Computed values

formula	symmetry	case	theory	remark	result	experiment
Na2Li2VO4	Cmcm	-	PBE+U	-	maximum site-projected spin moment 0.960 μB	-
TiWCN	P3m1	uniaxial strain ∥ [0001]: -3%	DFT-HSE06	-	maximum site-projected spin moment 0.772 μB	-
trirutile CoTa2O6	-	FM	DFT-r2SCAN	-	maximum site-projected spin moment 2.688 μB	-
CaCrCl5	C2/c	magnetic moments reversed on every other (001) plane	DFT-PBEsol	-	maximum site-projected spin moment 2.645 μB; ΔE vs. ferromagnetic start 8.02 meV per Cr atom	-
NiBi2HfO6	R3	-	DFT-PBEsol	-	maximum site-projected spin moment 1.583 μB	-
Eu10Ru6Zn3Al	R3	-	PBE+U	-	maximum site-projected spin moment 6.790 μB	-
CuCd5O6	P31m	-	PBE+U	-	maximum site-projected spin moment 0.762 μB	-
GdCu9In2	P4/mbm	-	PBE+U	-	maximum site-projected spin moment 6.930 μB	-
Ti2I3Br3	Pm	-	PBE+D3(BJ)	-	maximum site-projected spin moment 0.133 μB	-
KNa3Co4F12	Pm	-	PBE+U	-	maximum site-projected spin moment 2.770 μB	-
La8Ni2Cr2O17	C2	-	DFT-r2SCAN	-	maximum site-projected spin moment 2.870 μB	-
AlVO3	R3c	-	DFT (LDA)	doubtful	maximum site-projected spin moment 1.462 μB	-
Th2FeS5	C2/c	magnetic moments reversed on every other (001) plane	DFT-PBEsol	-	maximum site-projected spin moment 3.032 μB; energy relative to the ferromagnetically initialized state -99.45 meV per Fe atom	-
BiMnO3	R3m	-	rev-vdW-DF2	-	maximum site-projected spin moment 3.634 μB	BiMnO3 (monoclinic perovskite, C2): ordered moment = 3.2 μB (for Mn, 20 K, neutron powder diffraction)
MgVPBr	P4/mmm	-	revPBE	-	maximum site-projected spin moment 2.569 μB	-
perovskite KCoF3	Pm-3m	-	PW91	not the ground state	maximum site-projected spin moment 2.525 μB	ordered moment = 3.33 μB (powder, for Co, neutron diffraction)
AgCrSe2	R3m	magnetic moments reversed on every other (10-10) plane	mBJ	-	maximum site-projected spin moment 2.714 μB	AgCrSe2 (R3m): ordered moment = 2.53 μB (for Cr, at 1.5 K, by neutron diffraction, on a powder)
NaMnF3	Pm-3m	-	DFT-PBEsol	not the ground state	maximum site-projected spin moment 4.455 μB	-
MgVO3	Cmcm	-	DFT-PBEsol	-	maximum site-projected spin moment 0.992 μB	-
Y2TiCrO7	Cmc21	-	PBE+U	-	maximum site-projected spin moment 2.130 μB	-
MnSnCl6	R3	+2% equibiaxial strain in (0001)	DFT (LDA)	-	maximum site-projected spin moment 4.719 μB	-
BaMn2Ge2O8	P-1	-	PBE+U	-	maximum site-projected spin moment 3.840 μB	-
Ag2HgV2O7	P-421m	-	DFT-r2SCAN	-	maximum site-projected spin moment 0.000 μB	-
BaFe2SnO6	R3	-	DFT-PBEsol	-	maximum site-projected spin moment 3.667 μB	-
BaCoSnS4	I-4	on the lattice of BaCoSnSe4	DFT-PBE	-	maximum site-projected spin moment 2.262 μB	-
MnNi3	P4/mmm	uniaxial strain ∥ [001]: +1.6%	DFT-r2SCAN	doubtful: differences from other cells or methods may come from unequal k-meshes, smearings or other settings	maximum site-projected spin moment 3.434 μB	unstrained MnNi3 (phase not stated): ordered moment = 3.2 μB (for Mn, ordered alloy, approximate, neutron diffraction and magnetization)
CrNbO4	I-4m2	-	DFT-PBEsol	-	maximum site-projected spin moment 2.359 μB	-
NaMnP2O7	P-1	-	PBE+U	-	maximum site-projected spin moment 3.920 μB	-
RbK2Ni2F7	I4/mmm	-	PBE+U	-	maximum site-projected spin moment 1.830 μB	-
MgNi2O3	P-3m1	-3% biaxial strain in the (0001) plane	WC	-	maximum site-projected spin moment 1.539 μB; E(ε) − E(0) 17.00 meV per atom; mean in-plane stress (negative in compression) -9.974 GPa	-
V4TlO10	C2/m	-	DFT-r2SCAN	-	maximum site-projected spin moment 0.440 μB	-
TiCr3Se6	R3	-	DFT-PBEsol	doubtful	maximum site-projected spin moment 2.430 μB	-